Simulation summary

With optPBE-vdW, we obtain for SrAuAs [P63/mmc, no. 194] a volume of 25.6 A^3/atom.
Calculations on Hf2NiCu3AlGa [P3m1, no. 156] (superlattice with 3/3 periodicity) with r²SCAN yield a volume of 14.7 A^3/atom.
Experimentally, PdGe (Pnma) has a volume of 15.75 Å³/atom (diffraction). Calculations on MnP-type PdGe with HSE06 yield a volume of 16.0 A^3/atom.
Calculations on WPt4 [I4/m, no. 87] with r²SCAN yield a volume of 15.3 A^3/atom.
With SevenNet-l3i5 (machine-learned potential), we obtain for VPdAu [Pmmm, no. 47] (superlattice with 1/1 periodicity) a volume of 15.5 A^3/atom.
When SrO2 (I4/mmm) is measured, the volume is 13.76 Å³/atom (diffraction). Calculations on SrO2 [C2/c, no. 15] with GGA-PBEsol yield a volume of 14.8 A^3/atom.
With LDA, we obtain for W2CoNi [I4/mmm, no. 139] a volume of 12.5 A^3/atom.
Calculations on Th2SnPbS6 [Pm, no. 6] (superlattice with 1/1 periodicity) with GGA-PBEsol yield a volume of 24.4 A^3/atom.
With HSE06, we obtain for Ba4SeSTe2 [Pmm2, no. 25] a volume of 39.1 A^3/atom.
With GGA-PBEsol, we obtain for Zn2Cd2SSeTe2 [C2, no. 5] (superlattice with 1/1 periodicity) a volume of 26.8 A^3/atom.
Calculations on Li4AgAuSb2 [P-4m2] (1 + 1 superlattice) with r²SCAN yield a volume of 17.8 A^3/atom.
With GGA-PBEsol, we obtain for VPdIr2Pt2 [C2/m] (1 + 1 superlattice) a volume of 14.2 A^3/atom.
Measurements on AuAl2 (Fm-3m) find a volume of 18.00 Å³/atom (diffraction). With GGA-PBEsol, we obtain for purple plague (AuAl2) [Fm-3m, no. 225] a volume of 18.0 A^3/atom.
Calculations on Co5Cu [P-6m2] with GGA-PBEsol yield a volume of 10.5 A^3/atom.
With r²SCAN, we obtain for Ga2SbAs [P3m1] (2 + 2 superlattice) a volume of 25.8 A^3/atom.
With optB88-vdW, we obtain for PtZn3 [I4/mmm, no. 139] a volume of 14.0 A^3/atom.